Calculated properties

InPb4Te5 (space group I4/mmm)
functional: DFT (PBE)
computed electronic band gap: 0.00 eV

α-tin monoxide (space group No. 129), atomically thin sheet, 3-layer slab
functional: PBE+D3(BJ)
computed electronic band gap: 0.50 eV
experiment: SnO (P4/nmm): optical gap 4.2 eV (nanostructure, 1 layer, electron energy-loss onset)

GaAlN2, (11-20)-oriented film, t ≈ 8 Å, outermost Ga atoms replaced with In
functional: r2SCAN+rVV10
computed electronic band gap: 1.56 eV

Au2ZnCd (space group No. 10)
functional: DFT (PBEsol)
computed electronic band gap: 0.00 eV

Ca2MgNi3H9 (space group No. 164)
functional: DFT (PBE)
computed electronic band gap: 0.00 eV

Zr2O2STe (space group No. 4)
functional: HSE06@PBE
computed electronic band gap: 2.56 eV

HfTiCu2Si4 (space group No. 99)
functional: DFT (PBE)
computed electronic band gap: 0.00 eV

zirconium (space group No. 63)
functional: WC
computed electronic band gap: 0.00 eV
experiment: Zr (P63/mmc): band gap 0 eV (a metal, no gap)

silicon (110) (space group No. 12), H-passivated thin film, t = 6.5 Å
functional: DFT (PBEsol)
computed electronic band gap: 2.05 eV
experiment: bulk Si (Fd-3m): band gap 1.11 eV (300 K)

BeFeNi2 (space group No. 123)
functional: DFT (PBE)
computed electronic band gap: 0.00 eV

Na2CdSnTe4 (100) (space group No. 121), d_slab = 4.1 Å
functional: HSE06@PBE
computed electronic band gap: 2.06 eV

HZO (space group No. 7)
functional: HSE06@PBE
computed electronic band gap: 5.95 eV

BaSnS2 (space group No. 14)
functional: DFT (PBE)
computed electronic band gap: 1.68 eV
experiment: band gap 2.4 eV (monoclinic)

Sn2GeSiO8 (space group No. 47)
functional: HSE06@PBE
computed electronic band gap: 3.19 eV

MgCd2Zn2Te5 (11-20) (space group No. 160), d_slab = 6.7 Å
functional: HSE06 hybrid DFT
computed electronic band gap: 2.51 eV

rock-salt ScP (space group Fm-3m)
functional: HSEsol
computed electronic band gap: 0.00 eV
experiment: band gap 1.1 eV

1T-iridium ditelluride, atomically thin sheet, 2-layer slab
functional: PBE+D3(BJ)
computed electronic band gap: 0.00 eV
experiment: bulk IrTe2 (C2/m): band gap 0 eV (a metal, no gap)

Cs2O6BrCl (space group Cm), (010) surface, 12.8 Å film
functional: PBE+D4
computed electronic band gap: 4.10 eV

Mo2SSe3 (space group No. 10)
functional: HSE06@PBE
computed electronic band gap: 1.12 eV

Os4Cd3Si3 (space group No. 12)
functional: r2SCAN meta-GGA
computed electronic band gap: 0.00 eV

HfNi4As2 (space group No. 136)
functional: DFT (PBEsol)
computed electronic band gap: 0.00 eV

boron nitride (space group No. 187), atomically thin sheet, 3-layer slab
functional: PW91
computed electronic band gap: 4.42 eV
experiment: BN (P-6m2): optical gap 5.83 eV (film, 1 layer, UV-vis absorption)

Al3GaTe4, atomically thin sheet
functional: PBE0@PBE
computed electronic band gap: 2.67 eV

Ge2Bi2SeSTe3 (space group No. 8)
functional: GLLB-SC
remark: doubtful: the k-points may have missed a band edge, or a crossing of bands
computed electronic band gap: 0.52 eV

GeSSe (space group No. 156), atomically thin sheet, 2-layer slab
functional: HSE06+D3(BJ)
remark: doubtful: the step to a band edge, which was taken from another method's bands, may not hold here
computed electronic band gap: 0.57 eV

lead selenide (space group No. 63), atomically thin sheet, 2-layer slab
functional: DFT (PBEsol)
computed electronic band gap: 1.00 eV
experiment: bulk PbSe (Fm-3m): band gap 0.28 eV (direct)

MgCd4HgSe4S2 (space group No. 8)
functional: PBE0@PBE
computed electronic band gap: 2.22 eV

Zr2CSn MAX phase (space group No. 194)
functional: r2SCAN meta-GGA
computed electronic band gap: 0.00 eV

ST12 germanium (001), H-passivated thin film, t = 3.6 Å
functional: HSE06 hybrid DFT
computed electronic band gap: 3.60 eV

Ti2Mo2CN (100) (space group No. 119), d_slab = 4.2 Å
functional: DFT (PBE)
computed electronic band gap: 0.00 eV

Hf2Zr2Se3S5, atomically thin sheet
functional: DFT (PBE)
computed electronic band gap: 0.78 eV

Re3Se4Cl (space group No. 2)
functional: PBE+D3(BJ)
computed electronic band gap: 0.98 eV
experiment: band gap 1.58 eV (electronic gap, exfoliated multilayer flakes)